## BaCF [C2/m, monoclinic], +1.5% shear, axes [100] and [010]
HSE06 results
calculated E_g: 4.62 eV

## Ge7C [Pmm2], +1% biaxial strain in the (010) plane
GFN1-xTB (tight binding) results
cell volume per atom: 21.4 Å3/atom

## ScPt5As [P4/mmm, tetragonal], lattice fixed to that of ScPt5P
WC results
density of states within about 0.2 eV of the Fermi energy: 0.213 states/eV per atom

## La5Cd2Sn [I4/mcm, tetragonal], under biaxial strain of -2.4% in the (001) plane
HSE12s results
cell volume per atom: 32.7 Å3/atom

## Li3NbSeTe3 [R3m, rhombohedral]
PBEsol results
electron effective mass m*: 1.32 m_0

## In2AsSb [R3m, rhombohedral]
SevenNet-l3i5 (machine-learned potential) results
cell volume per atom: 33.1 Å3/atom

## Sr4Zr3O10 [I4/mmm, tetragonal]
rigid-ion Morse (force field) results
bulk elastic modulus: 148 GPa

## SiC2N4 [Pn-3m, cubic], under biaxial strain of +1.2% in the (111) plane
r2SCAN+rVV10 results
median ħω of optical transitions: 6.782 eV
strain energy E_s: -0.613 meV atom⁻¹
mean biaxial stress (tension positive): -0.711 GPa

## Bi-IV, +3% axial strain in the [001] direction
PBEsol results
a-axis length: 11.18 Å
cell parameter along the b axis: 6.609 Å
length of lattice vector c: 6.731 Å
calculated density: 11.16 g/cm^3
mean nearest-neighbour (NN) spacing: 3.310 Å
shortest center-to-vertex distance in the Bi coordination polyhedron: 3.250 Å
measured: Bi (Cmce): a = 4.53, c = 4.87 Å (film, 1 layer, 295 K, STM, on the paper's own axes); unstrained Bi (A7, R-3m): density = 9.8 g/cm³ (293 K)

## Y2ScGaN4 [I-4m2, tetragonal]
r2SCAN results
heat of formation: -1.48 eV/atom

## FePd2Co2Pt4 [Cm, monoclinic]
EAM (force field) results
VRH shear modulus G: 69.59 GPa
VRH Young's modulus: 191.2 GPa
Poisson's ratio from the Hill-averaged bulk and shear moduli: 0.374
longitudinal wave velocity of the polycrystalline aggregate: 4.665 km/s
transverse elastic wave velocity in the polycrystal: 2.093 km/s
θ_D^el: 294.8 K

## Ti5Ga2N3 [R-3m, rhombohedral], under 6 GPa
r2SCAN results
a-axis length: 2.969 Å
length of lattice vector c: 46.68 Å
calculated density: 5.882 g/cm^3
mean nearest-neighbour (NN) spacing: 2.200 Å
shortest center-to-vertex distance in the Ga coordination polyhedron: 2.724 Å
largest Ga–ligand distance in the first coordination shell: 2.969 Å

## Cs4Ca2Cl4IBr3 [Amm2]
HSE06 results
cell volume per atom: 39.5 Å3/atom

## Mn2CuIn3 [P4/mmm]
r2SCAN results
magnetic moment: 1.24 μ_B/atom

## SiSn [Cm, monoclinic], under biaxial strain of -1% in the (001) plane
LDA results
strain energy E_s: 2.194 meV atom⁻¹
mean biaxial stress (tension positive): -1.283 GPa

## H2Zn2O3 [P-3m1]
MS-B86bl results
remark: doubtful: it includes the strain energy of another functional's geometry
heat of formation: -1.00 eV/atom

## VAg8 [I4/mmm], spins alternating (101) planes
PBEsol results
magnetic moment: 0.00 μ_B/atom

## Mn3Ge [Pm-3m, cubic]
WC results
magnetic moment: 1.25 μ_B/atom
measured: Mn3Ge (D0_22, I4/mmm): saturation moment per atom = 0.23 μB (298 K, composition Mn3.4Ge)

## CaSeO3 [P21/c]
MACE-MPA-0 (machine-learned potential) results
cell volume per atom: 15.1 Å3/atom

## ZnSe [P63mc, hexagonal]
PBEsol results
electron effective mass m*: 0.09 m_0
measured: ZnSe (zincblende, F-43m): electron mass = 0.14 m_e

## Ni3In [Pm-3m], +1.5% shear strain between [001] and [110]
PBEsol results
magnetic moment: 0.17 μ_B/atom

## TiMoReS6 [P3m1, trigonal], under 1 GPa
HISS results
magnetic moment: 0.08 μ_B/atom

## Ni2In [Cmcm, orthorhombic]
PBEsol results
density of states within about 0.2 eV of the Fermi energy: 0.708 states/eV per atom

## Sn3Br4I2 [P-3m1, trigonal], under biaxial strain of -2% in the (0001) plane
r2SCAN+rVV10 results
cell volume per atom: 35.6 Å3/atom